Within r2SCAN+rVV10, Zn4SbPI2 (P21) is found to have a volume of 28 Å³/atom. Within DFT-r2SCAN, Th3C2As (Fddd) is found to have a volume of 22 Å³/atom. Within DFT-r2SCAN, NaIn(SeO3)2 (Pnma) is found to have a volume of 15 Å³/atom. Measurements on NaIn(SeO3)2 (Pnma) find a volume of 14.25 Å³/atom (200 K, diffraction). Within optB86b-vdW, Na2AuP (Cmcm) is found to have a volume of 21 Å³/atom. Ra2LuPaO6 (Fm-3m) was studied in DFT-r2SCAN, where its volume equals 17 Å³/atom. La2ZnSiO6 (R-3) was studied in DFT-r2SCAN, where its volume equals 11 Å³/atom. lithium niobite (P63/mmc) was studied in DFT-r2SCAN, where its volume equals 10 Å³/atom. As measured, it has a volume of 9.66 Å³/atom (diffraction). PtCuBe4 (R3m) was studied in DFT-r2SCAN, where its volume equals 10 Å³/atom. RbScH4 (P4/mmm) was studied in DFT-r2SCAN, where its volume equals 17 Å³/atom. PdO2 (Pa-3) was studied in DFT-r2SCAN, where its volume equals 10 Å³/atom. Within PBE0, Nb4ReOs3 (Im-3m) is found to have a volume of 16 Å³/atom. RbAu5 (P6/mmm) was studied in r2SCAN+rVV10, where its volume equals 22 Å³/atom. In the lab, it shows a volume of 21.29 Å³/atom (diffraction).